Calculated properties

We ran r²SCAN on vanadium replacing niobium (next to 4 C and 1 N) in tetragonal C1 N1 Nb2 Zr2 (P4mm, no. 99) (1 out of 8) and found that its lattice constant a is 3.128 angstrom, its length of lattice vector c is 9.167 angstrom, its mean dopant–neighbour distance over the 5 closest atoms is 2.150 angstrom and its relative change in volume per atom is -1.401 %.

We ran r2SCAN+rVV10 on trigonal Hf2 S6 Ti1 (P-31m, no. 162) and found that its lattice constant a is 6.162 angstrom, its length of lattice vector c is 5.823 angstrom, its density is 5.179 g/cc, its mean nearest-neighbor separation is 2.466 angstrom and its mean interlayer distance is 5.823 angstrom.

When Li2MgCoF6 (R3) is calculated with r²SCAN, the lattice constant a is 5.050 angstrom and the length of lattice vector c is 13.70 angstrom.

We ran r²SCAN on sodium replacing lithium (NaLi) (site 1 of 2) in rhombohedral Cl6 Ge1 Li2 Pb1 (R3, no. 146) (1 out of 6) and found that its lattice constant a is 6.929 angstrom, its length of lattice vector c is 18.51 angstrom, its mean dopant–neighbour distance over the 6 closest atoms is 2.735 angstrom and its relative change in volume per atom is 3.266 %.

We ran r²SCAN on rhombohedral As1 In4 N2 P1 (R3m, no. 160) and found that its lattice constant a is 3.862 angstrom and its length of lattice vector c is 38.76 angstrom.

We ran r²SCAN on monoclinic C1 Ge3 Si3 Sn1 (Pm, no. 6) and found that its lattice constant a is 7.700 angstrom, its b-axis lattice constant is 3.809 angstrom and its length of lattice vector c is 11.42 angstrom.

We ran r²SCAN on Sc substituting for Ca in orthorhombic CaVO3 (Pnma) (1 in 8) and found that its lattice constant a is 5.381 angstrom, its b-axis lattice constant is 7.494 angstrom, its length of lattice vector c is 5.272 angstrom, its mean dopant–neighbour distance over the 8 closest atoms is 2.329 angstrom and its relative change in volume per atom is 0.591 %.

When tin replacing bismuth (SnBi) (site 1 of 3) in orthorhombic Bi4 O4 Se3 (Amm2, no. 38) (doped with 25% tin) is calculated with r²SCAN, the lattice constant a is 7.832 angstrom, the b-axis lattice constant is 3.990 angstrom, the length of lattice vector c is 14.19 angstrom, the mean dopant–neighbour distance over the 4 closest atoms is 2.295 angstrom and the relative change in volume per atom is 1.623 %.

When nitrogen replacing oxygen (NO) in orthorhombic Au1 O1 Se1 Y1 (Cmme, no. 67) (1 out of 8) is calculated with r²SCAN, the lattice constant a is 5.664 angstrom, the b-axis lattice constant is 5.596 angstrom, the length of lattice vector c is 9.582 angstrom, the mean dopant–neighbour distance over the 4 closest atoms is 2.216 angstrom and the relative change in volume per atom is 0.912 %.

We ran r²SCAN on monoclinic Si2 Sn1 (Pm, no. 6) and found that its lattice constant a is 7.138 angstrom, its b-axis lattice constant is 4.110 angstrom and its length of lattice vector c is 10.04 angstrom.

We ran r²SCAN on Al substituting for Co in La2Co2Si (R-3m) (1 in 14) and found that its lattice constant a is 3.946 angstrom, its length of lattice vector c is 26.06 angstrom, its mean dopant–neighbour distance over the 10 closest atoms is 2.743 angstrom and its relative change in volume per atom is 0.632 %.

When a two-dimensional structure of Cl2 O2 Os1 is calculated with r²SCAN, the lattice constant a is 3.694 angstrom and the thickness between the outermost atoms is 4.641 angstrom.

We ran GGA-PBEsol on orthorhombic C1 K1 N1 S1 (Pbcm, no. 57) and found that its lattice constant a is 6.661 angstrom, its b-axis lattice constant is 6.570 angstrom, its length of lattice vector c is 7.495 angstrom, its density is 1.968 g/cc, its mean nearest-neighbor separation is 1.734 angstrom and its separation of the closest pair of atoms is 1.193 angstrom. In experiments on it, a = 6.66, b = 6.635, c = 7.58 Å (diffraction, on the paper's own axes) and the density is 1.88 g/cm³ (298 K).

We ran r²SCAN on zinc replacing cadmium (ZnCd) (next to 3 O) in monoclinic Cd3 O2 S1 (Cc, no. 9) (1 out of 18) and found that its lattice constant a is 6.490 angstrom, its b-axis lattice constant is 11.26 angstrom, its length of lattice vector c is 6.401 angstrom, its mean dopant–neighbour distance over the 3 closest atoms is 1.989 angstrom and its relative change in volume per atom is -1.789 %.

We ran r²SCAN on gallium replacing indium (GaIn) (site 1 of 2) in tetragonal In3 Sc12 Sn1 (P4/mmm, no. 123) (1 out of 6) and found that its lattice constant a is 4.506 angstrom, its length of lattice vector c is 18.00 angstrom, its mean dopant–neighbour distance over the 12 closest atoms is 3.137 angstrom and its relative change in volume per atom is -1.204 %.

When orthorhombic Ag5 Au1 In2 (Pbam, no. 55) is calculated with r²SCAN, the lattice constant a is 5.949 angstrom, the b-axis lattice constant is 11.94 angstrom and the length of lattice vector c is 4.135 angstrom.

When tetragonal Mo3 Ta2 (I4/mmm, no. 139) is calculated with r²SCAN, the lattice constant a is 3.197 angstrom and the length of lattice vector c is 16.08 angstrom.

We ran r²SCAN on monoclinic Hg3 Se2 Te2 Zn1 (Pm, no. 6) and found that its lattice constant a is 7.678 angstrom, its b-axis lattice constant is 4.402 angstrom and its length of lattice vector c is 7.713 angstrom.

We ran r²SCAN on hexagonal Cu3 Mg3 Y1 (P63/m, no. 176) and found that its lattice constant a is 8.213 angstrom, its length of lattice vector c is 4.428 angstrom, its density is 4.525 g/cc, its mean nearest-neighbor separation is 2.646 angstrom and its separation of the closest pair of atoms is 2.593 angstrom.

When titanium replacing zirconium (TiZr) (site 2 of 3) in trigonal S3 Zr2 (P-31c, no. 163) (1 out of 16) is calculated with r²SCAN, the lattice constant a is 6.264 angstrom, the length of lattice vector c is 12.26 angstrom, the mean dopant–neighbour distance over the 6 closest atoms is 2.494 angstrom and the relative change in volume per atom is -1.247 %.

When Cd substituting for Ag in AgAuS2 (P-1) (1 in 9) is calculated with r²SCAN, the lattice constant a is 3.540 angstrom, the b-axis lattice constant is 4.232 angstrom, the length of lattice vector c is 6.481 angstrom, the mean dopant–neighbour distance over the 2 closest atoms is 2.479 angstrom and the relative change in volume per atom is -1.074 %.

When anti-CdI2-type Ti2O is calculated with r²SCAN, the lattice constant a is 2.952 angstrom and the length of lattice vector c is 4.812 angstrom. As measured, it has a = 2.959, c = 4.845 Å (hexagonal).

When platinum replacing cadmium (PtCd) in tetragonal Cd1 In2 O4 (I41/amd, no. 141) (1 out of 4) is calculated with r²SCAN (remark: doubtful: the run may have ended in a false, metastable or unconverged electronic or spin state), the lattice constant a is 6.539 angstrom, the length of lattice vector c is 9.102 angstrom, the mean dopant–neighbour distance over the 4 closest atoms is 2.179 angstrom and the relative change in volume per atom is -0.064 %.

When monoclinic B3 Cd5 Cl1 O9 (Cm, no. 8) is calculated with HSE, the lattice constant a is 8.191 angstrom, the b-axis lattice constant is 16.13 angstrom and the length of lattice vector c is 3.507 angstrom.